At the PET-OMat-S (machine-learned potential) level, monoclinic Ge2Si in C2/m (remark: without LO-TO splitting) shows a highest zone-center phonon frequency of 450 cm-1. At the SevenNet-0 (machine-learned potential) level, Sr3ZrHf2O9 in P4/mmm shows a volume of 14.4 Å³/atom. At the PET-MAD-S 1.6 (machine-learned potential) level, trigonal AuAlSn2 in P-3m1 shows a volume of 23.1 Å³/atom. According to PET-OMat-S (machine-learned potential), Y2GaAlN4 in P3m1 (at 3 GPa) has a volume of 14.5 Å³/atom. According to MACE-MPA-0 (machine-learned potential), WC-type ZrS has a lowest optical phonon at the zone centre (negative if imaginary) of 282.1 cm⁻¹. According to PBE, monoclinic RuPdTi2Ge4 in Pm has a volume of 16.7 Å³/atom. According to PBEsol, monoclinic In3AlB2N6 in Cm (at 2.5 GPa) has a hole mass (harmonic mean over directions) of 0.413 m_e. According to PBEsol, an atomically thin sheet of MoS2 (-0.8% uniaxial strain in its plane, at right angles to a shortest lattice vector) has a lowest optical phonon at the zone centre (negative if imaginary) of 286.2 cm⁻¹. According to r2SCAN, orthorhombic Mg2CoO3F in Pnma has a net magnetic moment of 0.00 μB/atom. At the r2SCAN level, delta′-NbN shows a formation energy of -1.31 eV/atom. Experiment gives NbN (phase not stated) a formation enthalpy of -59 kcal/mol (298 K). At the r2SCAN level, anatase-type SnO2 in I41/amd (+1.2% biaxial strain in the (001) plane) shows a hole mass (harmonic mean over directions) of 2.864 m_e, an energy relative to the unstrained cell of 3.164 meV/atom and a mean in-plane stress, positive in tension of 3.060 GPa. At the PBEsol level, tetragonal HfZr3O8 in P-4m2 shows a volume of 11.0 Å³/atom. At the GFN1-xTB (tight binding) level, monoclinic TaW3S2Se6 in Pm shows a bulk modulus of 57 GPa. At the MS2 level, triclinic H12CuSnN2O6 in P-1 (+1.5% biaxial strain in the (100) plane) shows a hole mass (harmonic mean over directions) of 2.959 m_e and a largest spin moment on one atom of 0.687 μB. At the Stillinger-Weber (force field) level, 10H-ZnS in P63mc (+4.5% uniaxial strain along [0001], other dimensions held) shows an energy relative to the unstrained cell of 12.71 meV/atom and a uniaxial stress, positive in tension of 4.798 GPa. According to PBE, monoclinic Hf3Zr2N5 in C2/m (+3% biaxial strain in the (001) plane) has a volume of 12.3 Å³/atom. According to PBEsol, orthorhombic CoMnCTe in Pmn21 has a formation energy of 0.20 eV/atom. At the rev-vdW-DF2 level, HfSnS4 in P-3m1 shows a mean electron effective mass of 0.45 m_e. At the r2SCAN level, a sheet of HfTaSe4 shows a lowest optical phonon at the zone centre (negative if imaginary) of 65.70 cm⁻¹. According to PBEsol, Ba2ZrSnO6 in Fm-3m has a lattice constant a of 8.301 Å, a density of 6.742 g/cm³, a mean distance to the nearest neighbour of 2.244 Å, a shortest distance from Ba to its first shell of neighbours of 2.935 Å and a longest distance from Ba to its first shell of neighbours of 2.935 Å. At the LDA level, cubic SnP in Fm-3m (on the lattice of SnAs) shows a bulk modulus of 52 GPa. At the PBE level, Zr6TaNi6B8 in P6/m shows a largest spin moment on one atom of 0.000 μB. At the PBE level, cubic Ni3Si in Pm-3m (remark: doubtful) shows a density of states within about 0.2 eV of the Fermi level of 0.473 states/eV per atom. At the PBE level, willemite-II Si3N4 shows a volume of 9.8 Å³/atom. As measured, Si3N4 (P63/m) has a volume of 10.39 Å³/atom (200 K, diffraction).